First-principles data

We ran revTPSS on trigonal MgCd2ZnO4 (space group No. 156) and found that its calculated energy band gap is 0.2 eV. We ran DFT (PBE) on hexagonal HfTaFe4 (space group No. 186) ((0001) biaxial strain, ε = -0.75%) and found that its volume per atom is 13 Å3/atom. We ran DFT (r2SCAN) on Ba2FeWO6 double perovskite (space group No. 225) and found that its magnetization M is 0.4 μ_B/atom. We ran DFT (PBEsol) on orthorhombic TiSiO4 (titanium orthosilicate) (space group No. 65) and found that its me* is 0.82 m0. When orthorhombic MgZnO2 (space group No. 31) ([010] axis strained by -3%, remaining dimensions unchanged) is calculated with revPBE+D3, the lowest ω_opt(Γ) (< 0 if imaginary) is 91.58 cm-1. We ran DFT (PBEsol) on Li3BiTe3 (space group R3c) and found that its density is 5.323 g/cm^3, its mean nearest-neighbour distance is 2.755 Å, its a-axis lattice constant is 12.20 Å, its unit cell dimension c is 8.891 Å and its average of the 5 shortest interatomic distances from the Te site is 2.800 Å. We ran DFT (PBE) on orthorhombic In2GaPSb2 (space group No. 44) and found that its volume per atom is 31 Å3/atom. We ran MS2 on monoclinic RuMn3O8 (space group No. 6) (+1.6% strain applied along the [100] axis) (remark: not the ground state) and found that its magnetization M is 0.7 μ_B/atom. We ran DFT (LDA) on monoclinic Nb2W2Se7Te (space group No. 8) (remark: doubtful: it includes the strain energy of another functional's geometry) and found that its E_f is -0.7 eV per atom. When rhombohedral Li2TaVO6 (space group No. 146) is calculated with vdW-DF (remark: doubtful: it includes the strain energy of another functional's geometry), the E_f is -2.7 eV per atom. We ran HSE06@PBE on monoclinic PdSe2O5 (space group No. 15) ((010) biaxial strain, ε = -1%) and found that its calculated energy band gap is 2.5 eV. When willemite-II silicon nitride (+2.4% strain applied along the [001] axis) is calculated with DFT (PBEsol) (remark: doubtful), the mh* (harmonic average over directions) is 1.302 m0. When hexagonal HfMoS4 (space group No. 187) ((0001) biaxial strain, ε = -1.5%) is calculated with PBE+D3(BJ), the a-axis lattice constant is 3.274 Å, the unit cell dimension c is 12.08 Å, the density is 5.963 g/cm^3, the mean nearest-neighbour distance is 2.461 Å, the shortest center-to-vertex distance in the S coordination polyhedron is 2.427 Å and the maximum first-shell bond length around sulfur is 2.495 Å. We ran DFT (PBEsol) on CoFePt6 (space group I4/mmm) and found that its magnetization M is 0.0 μ_B/atom. When rhombohedral InGaO3 (space group No. 155) ((0001) biaxial strain, ε = +1%) is calculated with DFT (PBEsol), the volume per atom is 11 Å3/atom. In the lab, unstrained InGaO3 (P63/mmc) shows a volume of 11.42 Å³/atom (diffraction). We ran hybrid DFT (HSE06) on elpasolite CLLC (under +0.75% shear between [001] and [110]) and found that its calculated direct band gap is 6.338 eV. When cubic TiOSe (space group No. 216) is calculated with DFT (PBE), the lowest ω_opt(Γ) (< 0 if imaginary) is -166.7 cm-1. When WVSiN (space group Pmm2) is calculated with r2SCAN+rVV10 (remark: doubtful), the D(E) averaged from about 0.2 eV below to about 0.2 eV above EF is 0.527 states/eV per atom and the mean carrier speed at the Fermi energy is 2.909 10⁵ m/s. We ran MACE-MPA-0 (machine-learned potential) on orthorhombic CeLaZn4 (space group No. 44) ((001) biaxial strain, ε = +1.5%) and found that its volume per atom is 22 Å3/atom. When tetragonal SnSc2Te4 (space group No. 119) is calculated with PET-OMAD-S (machine-learned potential), the bulk modulus B0 is 47 GPa. When hexagonal ZnS (zinc(II) sulfide) (space group No. 186) (at the lattice parameters of ZnSe) is calculated with DFT (PBEsol), the lowest ω_opt(Γ) (< 0 if imaginary) is 78.08 cm-1 and the average electronic part of the relative permittivity is 6.182. Experimentally, unstrained ZnS (phase not stated) has an electronic permittivity of 5.07 (square of refractive index, labelled sodium D line). We ran r2SCAN+D3(BJ) on rhombohedral InGaSe2 (space group No. 160) (+4.5% strain applied along the [1-100] axis) and found that its E(ε) − E(0) is 11.63 meV per atom and its applied uniaxial stress (σ > 0 for tension) is 3.098 GPa. We ran PBE+U on monoclinic HfZrTi2O8 (space group No. 6) (+1.6% biaxial (001) strain at constant perpendicular cell length) (remark: doubtful) and found that its mh* (harmonic average over directions) is 2.671 m0. When zinc-blende AlP (space group F-43m) (+1.6% uniaxial strain along [110], other dimensions held) is calculated with DFT (PBE), the average electronic part of the relative permittivity is 8.111 and the mean long-wavelength refractive index is 2.848. Experiment gives unstrained AlP (F-43m) an electronic permittivity of 7.54. Experiment gives unstrained AlP (zincblende, F-43m) a refractive index of 3 (298 K).